Simulation summary

trigonal La3RhPt2Sn3 (P31m, No. 157), neutral Sn monovacancy (V(Sn)), 27-atom cell; GGA-PBEsol; density of states within about 0.4 eV of the Fermi level: 0.522 states/eV per atom
orthorhombic ordered Ga0.8Al0.2N (Imm2, No. 44), C dopant on a N site (C(N)) (next to 4 Ga), 1 in 25; HSE (remark: doubtful: it includes the strain energy of another functional's geometry); substitution energy: 4.29 eV
hexagonal Ti2Si (P6_3/mmc, No. 194), (10-10) slab, 11.4 Å film; GGA-PBEsol; surface energy: 2.57 J/m²
tetragonal RhNiSi2 (P4mm, No. 99), Sb dopant on a Si site (Sb(Si)) (next to 4 Ni, 2 Rh and 4 Si), 1 in 16; HSE; density of states within about 0.4 eV of the Fermi level: 0.217 states/eV per atom
Zr6C5O (C2/m), (010) surface, 9.9 Å film; HSE (remark: doubtful: it includes the strain energy of another functional's geometry); surface energy: 4.09 J/m²
hexagonal tantalum digermanide (P6_222, No. 180); TPSS; calculated band gap: 0.00 eV [lab value: band gap = 0 eV (C40, a metal, no gap)]
tetragonal ordered Mo0.5W0.5O3 (P4mm, No. 99); PET-OMat-S (machine-learned potential); volume: 14.3 Å³ per atom
rhombohedral potassium chromium disulfide (R3m, No. 160), neutral O interstitial (O(i)), 28-atom cell; LDA; calculated widest gap near the Fermi level: 1.019 eV; calculated gap between filled and empty levels: 1.019 eV
trigonal Au2In6Sn (P-3m1, No. 164); SevenNet-0 (machine-learned potential); volume: 27.1 Å³ per atom
tetragonal TlCuSe (P4/nmm, No. 129), neutral F interstitial (F(i)), 24-atom cell, from the pure elements; LDA (remark: doubtful: it includes the strain energy of another functional's geometry); defect formation energy: -3.34 eV
orthorhombic Nb3B4 (Immm, No. 71), (100) slab, 6.3 Å film; GGA-PBEsol; work function: 4.20 eV [lab value: Nb3B4 (Immm): work function = 3.89 eV (298 K)]
VW3N4 (Pmm2), neutral N vacancy (next to 2 V and 4 W), 32-atom cell; HSE; density of states within about 0.4 eV of the Fermi level: 0.341 states/eV per atom
tetragonal SmCo2B2 (I4/mmm, No. 139); GGA-PBEsol; density of states within about 0.2 eV of the Fermi level: 1.838 states/eV per atom; spin polarisation near the Fermi level: 78.43 %; largest spin moment on one atom: 5.440 μB
CoTi2Si2 (P4/mbm), (100) surface, 11.8 Å film; GGA-PBEsol; density of states within about 0.2 eV of the Fermi level: 0.550 states/eV per atom
cubic silver vanadium trioxide (Im-3, No. 204); GGA-PBEsol; volume: 10.2 Å³ per atom [lab value: AgVO3 (C2/c): volume = 14.08 Å³/atom (diffraction)]
Rb2KAg3Sb2 (R-3m), neutral K-on-Rb antisite, 32-atom cell, from the pure elements; LAK (remark: doubtful: it includes the strain energy of another functional's geometry); defect formation energy: -0.07 eV